Simulation summary

At the HSE06 level, the point defect Va_{Si}^0 (site 1 of 2) in O8 Si3 Ti1 (space group C2) (24-atom cell) shows a calculated width of the largest electronic gap close to EF of 2.426 eV, a calculated energy separation between the highest filled and lowest empty states of 2.160 eV, a total spin moment per cell of 2 Bohr magnetons and a highest spin moment of any atom of 0.729 Bohr magnetons. At the revTPSS level, HfSiO4 (hafnium silicate) (space group I41/amd) shows a calculated width of the largest electronic gap close to EF of 5.519 eV and a calculated energy separation between the highest filled and lowest empty states of 5.519 eV. Experiment gives HfSiO4 (amorphous) a band gap of 6.0 eV. According to HSE06, Cd1 Hg3 S2 Te2 (space group Amm2) has a calculated width of the largest electronic gap close to EF of 0.256 eV and a calculated energy separation between the highest filled and lowest empty states of 0.256 eV. According to LDA, Ba1 Co1 H6 K1 (space group F-43m) has a calculated width of the largest electronic gap close to EF of 1.613 eV and a calculated energy separation between the highest filled and lowest empty states of 1.613 eV. At the HSE06 level, Cd2 Hg1 Te3 (space group Cm) shows a calculated width of the largest electronic gap close to EF of 1.017 eV and a calculated energy separation between the highest filled and lowest empty states of 1.017 eV. According to TASK, Ge8S3Se5 (space group P1) has a calculated width of the largest electronic gap close to EF of 1.550 eV and a calculated energy separation between the highest filled and lowest empty states of 1.550 eV. According to PBEsol, a neutral K interstitial in TlSe-type KInS2 (space group I4/mcm) (32-atom cell) has a calculated width of the largest electronic gap close to EF of 1.986 eV and a calculated energy separation between the highest filled and lowest empty states of 0.000 eV. According to PBEsol, the point defect Va_{F}^0 (site 6 of 6) in Ba1 F6 Sn1 V1 (space group P1) (27-atom cell) has a calculated width of the largest electronic gap close to EF of 0.560 eV and a calculated energy separation between the highest filled and lowest empty states of 0.000 eV. At the HSE06 level, the point defect Ga_{Al} (site 2 of 3) in Al3 As6 B2 In1 (space group P1) (1 in 6) shows a calculated width of the largest electronic gap close to EF of 0.548 eV and a calculated energy separation between the highest filled and lowest empty states of 0.548 eV. At the DD-r2SCANH level, Fe substituting for Al in BaAl2O4 (space group P6322) (8.33% Fe) shows a calculated width of the largest electronic gap close to EF of 7.061 eV, a calculated energy separation between the highest filled and lowest empty states of 7.061 eV, a total spin moment per cell of 5 Bohr magnetons and a highest spin moment of any atom of 4.217 Bohr magnetons. In the lab, undoped BaAl2O4 (P63) shows a band gap of 5.8 eV (approximate). According to GW (G₀W₀@r2SCAN), the point defect Se_{Br}^0 in a sheet of Br2 Pt1 Se2 (20-atom cell) has a calculated width of the largest electronic gap close to EF of 1.121 eV and a calculated energy separation between the highest filled and lowest empty states of 1.121 eV. At the r2SCAN level, the point defect As_{Se} (next to 4 Zn) in Hg1 Se1 Te2 Zn2 (space group P3m1) (1 in 6) (remark: doubtful: the moment doesn't fit the electron count, so bands are partly filled on this k-mesh) shows a calculated width of the largest electronic gap close to EF of 0.473 eV and a calculated energy separation between the highest filled and lowest empty states of 0.000 eV. According to rSCAN, the point defect Sb_{S} (site 1 of 2) in Pb4 S2 Se1 Te1 (space group Pm) (1 in 8) has a calculated width of the largest electronic gap close to EF of 0.447 eV and a calculated energy separation between the highest filled and lowest empty states of 0.000 eV. According to EV93, Pt substituting for Be in BeTe (space group F-43m) (1 in 16) (remark: doubtful: the moment doesn't fit the electron count, so bands are partly filled on this k-mesh) has a calculated width of the largest electronic gap close to EF of 1.707 eV and a calculated energy separation between the highest filled and lowest empty states of 0.000 eV. Measurements on undoped BeTe (F-43m) find a band gap of 2.8 eV (indirect). At the r2SCAN level, the point defect Br_{F} in F1 H2 O1 Rb1 (space group Pnma) (1 in 8) shows a calculated width of the largest electronic gap close to EF of 5.535 eV and a calculated energy separation between the highest filled and lowest empty states of 5.535 eV. According to HSE06+D3(BJ), the point defect I_{S} (site 2 of 3) in As2S5 (arsenic pentasulfide) (space group C2/c) (1 in 20) has a calculated width of the largest electronic gap close to EF of 1.257 eV, a calculated energy separation between the highest filled and lowest empty states of 0.600 eV, a total spin moment per cell of 1 Bohr magnetons and a highest spin moment of any atom of 0.170 Bohr magnetons. When undoped As2S5 (amorphous) is measured, the optical gap is 2.2 eV (optical absorption edge). According to r2SCAN+D3(BJ)-ATM, the point defect Re_{Ta} in SrTa2O6 (strontium metatantalate) (space group Pnma) (1 in 8) has a calculated width of the largest electronic gap close to EF of 1.980 eV and a calculated energy separation between the highest filled and lowest empty states of 0.318 eV. Measurements on undoped SrTa2O6 (orthorhombic, Pnma) find a band gap of 4.4 eV. According to PBEsol, F6 Hg1 Ni1 (space group R-3) has a calculated width of the largest electronic gap close to EF of 1.183 eV and a calculated energy separation between the highest filled and lowest empty states of 1.183 eV. At the HSE06 level, the point defect Zn_{Ag} (3-fold site) in Ag4 O4 S1 Te1 (space group P213) (1 in 16) (remark: doubtful: the moment doesn't fit the electron count, so bands are partly filled on this k-mesh) shows a calculated width of the largest electronic gap close to EF of 1.322 eV, a calculated energy separation between the highest filled and lowest empty states of 0.000 eV, a total spin moment per cell of 0.750 Bohr magnetons and a highest spin moment of any atom of 0.105 Bohr magnetons. According to r2SCAN+rVV10, Ga substituting for Zn in CdSnZnO3 (space group P21/m) (1 in 4) has a calculated width of the largest electronic gap close to EF of 0.996 eV and a calculated energy separation between the highest filled and lowest empty states of 0.000 eV. According to r2SCANh, Ba3 Cl2 O5 Tm2 (space group I4/mmm) (remark: doubtful) has a calculated width of the largest electronic gap close to EF of 4.182 eV. According to HSE06, the point defect Va_{P}^0 (site 4 of 5) in Al3 In3 P5 Sb1 (space group Cm) (36-atom cell) has a calculated width of the largest electronic gap close to EF of 0.673 eV and a calculated energy separation between the highest filled and lowest empty states of 0.000 eV. At the r2SCAN+D3(BJ)-ATM level, a neutral Ag vacancy in Rb5AgO2Te (space group P4/mmm) (36-atom cell) shows a calculated width of the largest electronic gap close to EF of 1.076 eV and a calculated energy separation between the highest filled and lowest empty states of 0.395 eV. At the HSE06 level, ordered Ge0.1875Si0.8125 (space group Pmm2) shows a calculated width of the largest electronic gap close to EF of 0.995 eV and a calculated energy separation between the highest filled and lowest empty states of 0.995 eV. At the HSE06 level, SrSiO3 (strontium metasilicate) (space group P-1) shows a calculated width of the largest electronic gap close to EF of 6.209 eV and a calculated energy separation between the highest filled and lowest empty states of 6.209 eV. According to DD-r2SCANH, the point defect Cr_{Pt} in Hf1 Pt1 Se6 Zr1 (space group Cm) (25% Cr) (remark: doubtful: the moment doesn't fit the electron count, so bands are partly filled on this k-mesh) has a calculated width of the largest electronic gap close to EF of 0.943 eV, a calculated energy separation between the highest filled and lowest empty states of 0.000 eV, a total spin moment per cell of 2.5 Bohr magnetons and a highest spin moment of any atom of 3.019 Bohr magnetons. At the GW (G₀W₀@r2SCAN) level, the point defect Bi_{Te} (site 2 of 2) in Cd2 Mg2 S1 Te3 (space group C2) (1 in 12) shows a calculated width of the largest electronic gap close to EF of 0.858 eV and a calculated energy separation between the highest filled and lowest empty states of 0.858 eV. According to DSH, the point defect Si_{Se} (site 2 of 2) in gamma-gallium selenide (1 in 14) (remark: doubtful) has a calculated width of the largest electronic gap close to EF of 0.895 eV. In the lab, undoped GaSe (R3m) shows a band gap of 2.0 eV. At the HSE06 level, the point defect Bi_{Te} in Ag2 Fr1 K1 Te2 (space group P-3m1) (1 in 8) (remark: doubtful) shows a calculated width of the largest electronic gap close to EF of 0.694 eV, a total spin moment per cell of 0.000 Bohr magnetons and a highest spin moment of any atom of 0.000 Bohr magnetons. According to PBEsol, the point defect Mg_{In} (site 2 of 6) in Al1 In6 P7 (space group R3m) (1 in 18) (remark: doubtful: it relaxed to a cell whose proportions differ from the given one's by over 8%) has a calculated width of the largest electronic gap close to EF of 0.774 eV and a calculated energy separation between the highest filled and lowest empty states of 0.000 eV. According to r2SCAN+rVV10, Hf1 Sn1 Te4 (space group Cmc21) has a calculated width of the largest electronic gap close to EF of 0.355 eV and a calculated energy separation between the highest filled and lowest empty states of 0.355 eV. According to HISS, vanadium substituting for W in Mo1 S1 Te3 W1 (space group Cm) (1 in 4) has a calculated width of the largest electronic gap close to EF of 0.211 eV and a calculated energy separation between the highest filled and lowest empty states of 0.211 eV.